Calculated properties

compound	space group	case	theory	remark	result	expt.
Rb2PtC6N6	P-31m	-	PBEsol	-	theoretical min. direct gap 5.771 eV	-
Sr4ZnCdO6	C2/m	6 GPa	HSE06	-	theoretical min. direct gap 2.244 eV	-
C3H6N10O3	P1	2 GPa	HSE06+D3(BJ)	-	theoretical min. direct gap 2.523 eV	-
SrAgAs	I4_1md	-	HSE06	-	theoretical min. direct gap 0.491 eV; Hill shear modulus 24.23 GPa; VRH-averaged elastic modulus E 63.13 GPa; total energy with respect to the P-6m2 structure 19.04 meV/atom; ν_VRH 0.303; polycrystalline longitudinal sound velocity 3.837 km s⁻¹	-
Al7Sb5As2	R3m	1.5 GPa	HSE06	-	theoretical min. direct gap 1.221 eV	-
C3Si	Pmma	(001) biaxial strain, ε = +3%	r2SCANh	-	theoretical min. direct gap 1.600 eV; E(ε) − E(0) 27.22 meV/atom; mean biaxial stress (tension positive) 17.57 GPa	-
hafnium triselenide	Cmcm	(010) biaxial strain, ε = -0.5%	HSE03	-	theoretical min. direct gap 1.014 eV	-
CuIn3Sb2Se2	P-4m2	-	HSE06	-	theoretical min. direct gap 0.188 eV	-
LiH3NBr	P2_1	-	DD-PBE0	-	theoretical min. direct gap 7.538 eV	-
ZnSiCl6	R-3	fixed CdSiCl6 cell	DD-r2SCANH	-	theoretical min. direct gap 4.307 eV	-
27H-silicon carbide	P3m1	-	rev-vdW-DF2	-	theoretical min. direct gap 3.103 eV	SiC (3C, F-43m): smallest direct gap 5.8 eV (X5v-X1c critical point transition, assigned with band calculation, reflectivity)
RbNaPb2P2	P3m1	-	r2SCAN+SOC	-	theoretical min. direct gap 0.617 eV	-
Ba2ZnO3	Immm	+1% axial strain in the [100] direction	evGW0@r2SCAN	-	theoretical min. direct gap 2.103 eV	-
Mg4Sn3GeP8	P1	-	HSE06	-	theoretical min. direct gap 2.304 eV	-
C2H6O6	P2_1/c	-	DD-RSH-CAM	-	theoretical min. direct gap 8.534 eV	-
Ga2Al2B3As7	R3m	(0001) biaxial strain, ε = +1.5%	r2SCAN	-	theoretical min. direct gap 0.306 eV	-
Ba3As2N	P-62m	-	B3PW91	-	theoretical min. direct gap 1.378 eV	-
SbSe2	C2/m	under biaxial strain of +2% in the (001) plane, other dimensions fixed	DD-RSH-CAM	-	theoretical min. direct gap 1.166 eV	-
RbCdSbCl6	P312	-	ωB97X	-	theoretical min. direct gap 8.811 eV	-
C2H6Br5SeTa	Cmc2_1	-	ωB97X	-	theoretical min. direct gap 7.626 eV	-
RbMg2Zn2As3	P-4m2	-	HSE06	-	theoretical min. direct gap 1.805 eV	-
InGa3Al3As7	R3m	-1.5% biaxial strain in the (0001) plane	HSE06	-	theoretical min. direct gap 1.256 eV; direction-averaged hole mass m_h (harmonic mean) 0.259 m_e; E(ε) − E(0) 5.480 meV/atom; mean biaxial stress (tension positive) -2.528 GPa	-
AlH2Br	C2/m	-	TPSSh	-	theoretical min. direct gap 5.574 eV	-
GeSi2	P-3m1	(0001) biaxial strain, ε = +2.4%	HSE06	-	theoretical min. direct gap 0.755 eV; E(ε) − E(0) 15.84 meV/atom; mean biaxial stress (tension positive) 4.997 GPa	-
cubic inverse perovskite Ca3GeO	-	under biaxial strain of +3% in the (001) plane, other dimensions fixed	HSE06	-	theoretical min. direct gap 0.397 eV	unstrained Ca3GeO (Imma): band gap 0.8 eV (powder, diffuse reflectance)
Li2NaTaSe2S2	Fmm2	-	evGW@r2SCAN	-	theoretical min. direct gap 4.957 eV	-
CsRbBr2I4	R-3m	-	PBEsol	-	theoretical min. direct gap 1.697 eV	-
La2SnBr2	R-3m	(0001) biaxial strain, ε = -2%	LDA	doubtful: the gap is so narrow that the bands may be crossed or inverted	theoretical min. direct gap 0.243 eV	-
PbHg4SeTe4	Imm2	-	HISS+SOC	-	theoretical min. direct gap 1.142 eV	-
Cd3Zn2Se3Te2	Cm	-0.75% axial strain in the [100] direction	evGW0@r2SCAN	-	theoretical min. direct gap 1.599 eV	-
Sb2Se2Te	R-3m	-	TPSSh	-	theoretical min. direct gap 0.871 eV	-
CH7N7O4	Pc	(001) biaxial strain, ε = +1.2%	HSE06+D3(BJ)	-	theoretical min. direct gap 3.902 eV	-